Computed values

- AlCMo3 (Cmcm, no. 63): DFT-r2SCAN formation enthalpy -0.1 eV atom⁻¹
- KLaO6Pt2 (Pmn21, no. 31): DFT-r2SCAN density 8.70 g cm⁻³, energy above the convex hull of competing phases 126 meV/atom
- NiPb2 (P42/mnm, no. 136): DFT-PBEsol total magnetic moment per atom 0.0 μ_B/atom
- Al2Cu2Ga7GeW4 (P-42m, no. 111): DFT-r2SCAN formation enthalpy 0.0 eV atom⁻¹
- Cd2NaSe2Te2Y (R-3m, no. 166): r²SCAN+rVV10 formation enthalpy -1.2 eV atom⁻¹
- MgNiO2 (P4/mmm), temperature: 300: r²SCAN+U relative weight of four-phonon processes in the scattering of heat-conducting phonons at 300 K (r2SCAN+U Boltzmann transport) 7.0 %, Λ50 (r2SCAN+U phonon BTE, 300 K) 282.3 nm
- As2BrGa2H (P3m1, no. 156): r²SCAN with independent particles and HSE06's gap polarization anisotropy of the absorption onset 1.40 eV, independent-particle electronic dielectric constant 7.06, theoretical maximum solar cell efficiency for a film 500 nm thick 20.4 %, linear absorption coefficient at a wavelength of 589 nm 1.23 per μm
- Ge2P4Ta (R3m, no. 160): r²SCAN+D4 density 5.29 g cm⁻³, density of states at the Fermi level 0.335 per eV per atom
- B4Mo (R-3m, no. 166): r²SCAN+rVV10 calculated bandgap 0.0 eV
- Cs2PdI2Cl4 (I4/mmm), (101) surface: r²SCAN+rVV10 valence band maximum below the vacuum level 6.1 eV
- S2Sb (C2/m, no. 12): r²SCAN+rVV10 (remark: without LO-TO splitting) highest optical phonon frequency at Γ 482 cm^-1
- Ga2InNi3 (P6/mmm, no. 191): DFT-r2SCAN density 8.06 g cm⁻³, energy above the convex hull of competing phases -2 meV/atom, crystal binding energy relative to isolated atoms 4.00 eV atom⁻¹, density of states at the Fermi level 0.44 per eV per atom
- GeSi7 (P-43m, no. 215): DFT-HSE06 calculated direct gap Eg^dir 0.96 eV
- Cs8Ga27Sb19 (R3, no. 146): DFT-HSE06 calculated direct gap Eg^dir 1.05 eV
- CaCuZn4 (P-6m2, no. 187): DFT-r2SCAN line resistivity at 8 nm linewidth and 300 K (square cross-section, r2SCAN) 17.5 μΩ·cm
- HgIn (R-3m, no. 166): r²SCAN+rVV10 cell volume per atom 25 Å³ per atom [experiment: volume = 24.12 Å³/atom (diffraction)]